Computed values

PBE0 gives Al₂Se₂ClBr [Pmm2] (biaxially strained by +2.4% in the (001) plane, cell otherwise fixed) a calculated energy band gap of 3.00 eV.
PBEsol+U predicts that rutile vanadium(IV) oxide (remark: doubtful: the run may have ended in a false, metastable or unconverged electronic or spin state) has an average volume per atom of 9.9 A^3/atom. When it is measured, the volume is 9.77 Å³/atom (diffraction).
HSE06@PBE gives GeH₂ (germanium dihydride) [P4₃2₁2] (under +1.12% shear between [100] and [001]) a calculated minimum direct band gap of 2.002 eV.
r2SCAN meta-GGA predicts that the potassium cadmium antimonide KCdSb [P4/nmm] has an average volume per atom of 32.2 A^3/atom.
r2SCAN meta-GGA gives TaRuRhCo [Pmmm] (-3% uniaxial strain along [010]) an electronic density of states near the Fermi level (within about 0.2 eV) of 0.769 states/eV per atom and a mean carrier speed at the Fermi energy of 4.262 10⁵ m/s.
r2SCAN meta-GGA predicts that NaCl-type lithium iodide (2 GPa) has an average volume per atom of 25.0 A^3/atom. As measured, LiI (Fm-3m) at ambient pressure has a volume of 27.00 Å³/atom (diffraction).
DFT (PBE) predicts that TaAsO [P2₁/c] has a theoretical density of 9.545 g/cm³, a mean distance to the closest neighbouring atom of 2.222 Å, a unit-cell edge length a of 6.113 Å, a lattice constant b of 5.721 Å, a length of lattice vector c of 5.489 Å and a lattice parameter β (conventional cell) of 99.70 deg.
vdW-DF-cx gives ZnHgOSe [P3m1] an electronic density of states near the Fermi level (within about 0.2 eV) of 0.301 states/eV per atom and a mean carrier speed at the Fermi energy of 2.720 10⁵ m/s.
GFN1-xTB (tight binding) predicts that CoSi (cobalt monosilicide) [F-43m] has an average volume per atom of 17.4 A^3/atom.
PET-OMAD-S (machine-learned potential) predicts that the indium selenide In₆Se₇ [P2₁/m] ((001)-plane biaxial strain: +1.6%) has an energy difference ΔE with respect to the unstrained lattice of 2.640 meV atom⁻¹ and an average in-plane stress (tensile positive) of 1.023 GPa.
DFT (PBE) predicts that TaRu [P4/mmm] (+3.6% uniaxial strain along [100], other dimensions held) has a mean distance to the closest neighbouring atom of 2.788 Å, a min. Ru–1NN distance of 2.788 Å and a maximum distance from Ru to its first-shell neighbors of 3.425 Å.
r2SCAN meta-GGA gives ZrIr6Ge3Si3 [P-6m2] an electronic density of states near the Fermi level (within about 0.4 eV) of 0.230 states/eV per atom.
DFT (PBEsol) gives NiVAs2 [Pmn21] (+1.6% uniaxial strain along [100], other dimensions held) a magnetic moment per atom of 0.22 μ_B/atom.
rev-vdW-DF2 gives NiTe (nickel monotelluride) [R-3m] an electronic density of states near the Fermi level (within about 0.2 eV) of 0.577 states/eV per atom and a mean carrier speed at the Fermi energy of 5.932 10⁵ m/s.
DFT-LDA gives antifluorite diiridium phosphide a second-order elastic constant C44 of 57.15 GPa, a Hill-averaged Poisson ratio of 0.349, a polycrystalline longitudinal sound velocity of 5.348 km/s, a transverse wave speed c_T in a polycrystalline solid of 2.574 km/s and a Debye temperature derived from elastic moduli of 358.2 K.
PET-MAD-S 1.6 (machine-learned potential) predicts that the lithium yttrium sulfide LiYS₂ [R-3m] has a VRH shear modulus G of 31.97 GPa, a Hill-averaged Young's modulus of 79.17 GPa, a second-order elastic constant C11 of 119.3 GPa, a second-order elastic constant C12 of 29.55 GPa, a second-order elastic constant C13 of 22.33 GPa and a second-order elastic constant C33 of 77.73 GPa.